| crystal | space group | system | lab value | method | remark | result |
|---|---|---|---|---|---|---|
| (10-10) molybdenum monocarbide surface | P6₃/mmc, no. 194 | slab thickness = 12.6 Å | MoC (phase not stated): work function 3.8 eV | DFT (PBE) | - | electron work function 4.44 eV |
| (100) TaVO₅ surface | Pmn2₁, no. 31 | slab thickness = 7.5 Å | - | HSEsol | - | computed energy band gap 3.42 eV |
| FeNiGeSi | P2₁, no. 4 | - | - | DFT (PBE) | - | ΔH_f -0.31 eV/atom |
| orthorhombic ruthenium diboride | - | - | volume 8.97 Å³/atom (diffraction) | MACE-MPA-0 (machine-learned potential) | - | volume 8.9 A^3/atom |
| (100) β-gallium sesquioxide surface | - | slab thickness = 17.9 Å | bulk Ga2O3 (β, C2/m): optical gap 4.7 eV (single crystal, (100) face, UV transmission) | PBE+D3 | - | computed energy band gap 2.24 eV |
| ordered Ge₀.₅Sn₀.₅S₀.₅Se₀.₅ | R3m, no. 160 | - | - | DFT (r2SCAN) | doubtful: it relaxed to a cell whose proportions differ from the given one's by over 8% | computed energy band gap 0.41 eV |
| (100) Hf₅TiC₆ surface | C2/m, no. 12 | slab thickness = 9.7 Å | - | DFT (PBEsol) | - | electron work function 3.49 eV |
| aluminum(III) oxide | - | (100) film, slab thickness of about 12 Å | - | DFT (PBE) | - | valence band maximum below the vacuum level 6.91 eV |
| Hf₂TaC₃ | I4/mmm, no. 139 | - | - | DFT (PBEsol) | - | density of states within about 0.2 eV of the Fermi energy 0.220 states/eV per atom |
| HgIn₂Te₄ | I-42m, no. 121 | - | a = 6.186, c = 12.37 Å (defect stannite); HgIn2Te4 (phase not stated): density 6.3 g/cm³ | DFT (r2SCAN) | - | lattice parameter along the a axis 6.269 Å; c-axis length 12.83 Å; D_calc 6.195 g cm⁻³; mean nearest-neighbour distance 2.828 Å; mean separation ⟨d⟩ between indium and its 4 closest neighbors 2.823 Å |
| (111) L12 Ni₃Fe surface | Pm-3m, no. 221 | slab thickness = 8.1 Å | - | DFT (r2SCAN) | doubtful | near-E_F spin polarization -57.55 % |
| RuRh2Co2 | I4/mmm | (110) surface, 3.7 Å film | - | DFT (PBEsol) | - | mean nearest-neighbour distance 2.369 Å; film thickness t from the outermost nuclear positions 1.820 Å; shortest interatomic distance d_min 2.257 Å |
| Co₂Pt₃CuAl₆ | Pmm2, no. 25 | - | - | DFT (PBE) | - | density of states within about 0.4 eV of the Fermi energy 0.359 states/eV per atom |
| CdBiS2Cl | Pnma | - | volume 23.76 Å³/atom (293 K, diffraction) | SevenNet-0 (machine-learned potential) | - | volume 25.0 A^3/atom |
| Ti₅NiBSi₂ | Amm2, no. 38 | - | - | MACE-MPA-0 (machine-learned potential) | - | incompressibility 150 GPa |
| (10-10) ordered CuIn₀.₅Al₀.₅O₂ surface | P-3m1, no. 164 | slab thickness = 8.0 Å | - | DFT (PBEsol) | - | CBM depth below vacuum 4.46 eV |